Computed values

PBE predicts that CuAl7 (space group Pmmm) has a density of states within about 0.2 eV of the Fermi level of 0.392 states/eV per atom.
optB86b-vdW predicts that Pb2NbRuO6 (space group #123) has a density of states within about 0.2 eV of the Fermi level of 0.302 states/eV per atom, a spin polarisation near the Fermi level of -42.58 % and a largest spin moment on one atom of 0.822 μB.
PBEsol+D3(BJ) gives tetragonal lithium indium oxide an electron effective mass of 0.29 electron masses.
MACE-MPA-0 (machine-learned potential) gives CePbGa2O6 (space group R32) (-2.25% uniaxial strain along [0001]) a volume of 12.0 Å³ per atom.
PBEsol predicts that a free-standing 2D crystal of MoNbS4 has a density of states within about 0.2 eV of the Fermi level of 0.489 states/eV per atom.
PBE gives SrPbGeO4 (space group #19) (+2.25% biaxial strain in the (010) plane) an energy relative to the unstrained cell of 5.721 meV/atom and a mean in-plane stress, positive in tension of 2.616 GPa.
MACE-MPA-0+D3(BJ) (machine-learned potential) gives CO2 (space group P6222) (at 9 GPa) a volume of 8.2 Å³ per atom. When CO2 (Pa-3) at ambient pressure is measured, the volume is 14.82 Å³/atom (150 K, diffraction).
GFN1-xTB (tight binding) gives fluorite-type cobalt disilicide (-3% uniaxial strain along [111], other dimensions held) (remark: without LO-TO splitting) a highest zone-center phonon of 373 cm⁻¹.
PBEsol predicts that WMoO6 (space group #25) (+1.12% shear strain between [010] and [100]) has an energy relative to the unstrained cell of 0.381 meV/atom and a shear stress of 0.774 GPa.
LDA gives TaCr5N6 (space group #12) a mean distance from the Cr site to its 6 nearest neighbours of 2.015 Å.
PET-MAD-S 1.6 (machine-learned potential) predicts that rhombohedral Sb (space group R-3m) (+0.75% biaxial strain in the (0001) plane) has an energy relative to the unstrained cell of 0.799 meV/atom and a mean in-plane stress, positive in tension of 0.562 GPa.
PET-OMat-S+D3(BJ) (machine-learned potential) gives InTe (indium monotelluride) (space group #187) (-1.5% biaxial strain in the (0001) plane) an energy relative to the unstrained cell of 2.920 meV/atom and a mean in-plane stress, positive in tension of -0.920 GPa.